With PBEsol+D3, we obtain for ordered Mg0.5Zn0.5Te (P3m1) a calculated band gap of 1.29 eV. Calculations on SnGe2STe2 (P3m1) with rSCAN yield a calculated band gap of 0.71 eV. Calculations on ordered Sn0.2Si0.3Ge0.5 (C2) with HSE06@PBE yield a calculated band gap of 1.01 eV. Calculations on the ordered Cd0.5Hg0.5Te (110) surface (Pmc21) (11.9 Å thick film) with PBEsol yield a calculated band gap of 0.74 eV. With HSE06@PBE, we obtain for the monoclinic ZrO2 (001) surface (8.0 Å thick film) a calculated band gap of 5.82 eV. Experiment gives bulk ZrO2 (P21/c) a band gap of 5.5 eV. Calculations on ordered AlTe0.5Se0.5 (R3m) with HSEsol yield a calculated band gap of 1.38 eV. Calculations on the (11-20) surface of TlAuP2 (R3m) (4.0 Å film) with PBE+D3 yield a calculated band gap of 0.00 eV. Calculations on a 2D sheet of Ge2CrMoTe6 with HSE06 yield a calculated band gap of 0.88 eV. Calculations on the (100) surface of TiTaGeSi3 (C2) (4.2 Å film) with AM05 yield a calculated band gap of 0.00 eV. With PBE0@PBE, we obtain for Sn2SiGeS4Se4 (C2) a calculated band gap of 3.25 eV. Calculations on a 2D sheet of ordered SnS1.5Se0.5 (Pmc21) (1 ML) with HSE03 yield a calculated band gap of 1.63 eV. With r2SCAN, we obtain for diamond-cubic Ge (Fd-3m) a calculated band gap of 0.35 eV. With PBE, we obtain for the ScGaAl2N4 (010) surface (Cm) (4.9 Å thick film) a calculated band gap of 1.67 eV. With r2SCAN, we obtain for the (11-20) surface of AlBN2 (P3m1) (8.6 Å film) a calculated band gap of 3.08 eV. Calculations on a (001)-oriented film of ordered Hf0.5Ti0.5O2 (thickness ≈ 7 Å, indices referred to the ordered cell) with PBEsol yield a calculated band gap of 3.08 eV. Calculations on Zr6CN5 (C2/m) with r2SCAN yield a calculated band gap of 0.00 eV.